We ran GGA-PBEsol on BaCl₂ [Pnma, no. 62] (-2.25% biaxial strain in the (100) plane, other dimensions held) and found that its softest optical mode frequency at q = 0 (negative if unstable) is 40.34 cm^-1, its mean high-frequency relative permittivity is 3.496 and its n∞ (orientational average) is 1.870. Measurements on unstrained BaCl2 (α, Pnma) find a refractive index of 1.73 (at 589 nm). When B₄AlSb₅ [Imm2, no. 44] is calculated with optB88-vdW (remark: doubtful: the gap is so narrow that the bands may be inverted), the CBM effective mass is 0.31 m_e. When ZrCrN2 [P-6m2] (on the lattice of ZrMoN2) is calculated with SCAN (remark: doubtful), the electronic density of states near the Fermi level (within about 0.2 eV) is 0.409 states/eV per atom and the Fermi-surface average of vF is 1.622 10⁵ m/s. We ran bond-order (force field) on ordered Cd₀.₂₅Zn₀.₇₅Te [Amm2, no. 38] (+1.6% uniaxial strain along [001]) and found that its V/N is 29 Å3/atom. When GaB3N2As2 [Pmm2] is calculated with HSE06@PBE, the calculated bandgap is 0.7 eV. When Ta₅MoC₃N₃ [P3m1, no. 156] (+2% uniaxial strain along [11-20]) is calculated with GGA-PBEsol, the electronic density of states near the Fermi level (within about 0.4 eV) is 0.359 states/eV per atom, the ΔE vs. the undeformed cell is 6.890 meV atom⁻¹ and the stress along the uniaxial loading direction (positive for tension) is 10.57 GPa. We ran DFT-LDA on ordered In₀.₅Ga₀.₅As [P4̄m2, no. 115] (on the lattice of InGaSb2) and found that its K0 is 21 GPa. We ran MACE-MPA-0 (machine-learned potential) on ordered In₀.₆Ga₀.₄Sb [R3m, no. 160] and found that its elastic tensor component C44 is 17.27 GPa, its isotropic Poisson ratio (VRH) is 0.302, its estimated Vickers hardness (empirical correlation) is 3.018 GPa, its polycrystalline longitudinal sound velocity is 3.614 km s⁻¹, its transverse wave speed cT in a polycrystalline solid is 1.924 km s⁻¹ and its θD from elastic constants is 198.3 K. We ran r²SCAN on a two-dimensional crystal of WZrS₄ and found that its electronic density of states near the Fermi level (within about 0.2 eV) is 0.524 states/eV per atom. We ran rigid-ion Morse (force field) on SiO2 [P3221] (at 9 GPa) and found that its V/N is 11 Å3/atom. In the lab, SiO2 (P3221) at ambient pressure shows a volume of 12.54 Å³/atom (diffraction). When MgSnO2 [P4mm] is calculated with DFT-LDA, the V/N is 17 Å3/atom. When Cs₂SnPbCl₃Br₃ [Pm, no. 6] (at 4.5 GPa) is calculated with DFT-LDA (remark: doubtful: it relaxed to a cell whose proportions differ from the given one's by over 8%), the harmonic mean of the directional hole effective masses is 0.261 m_e.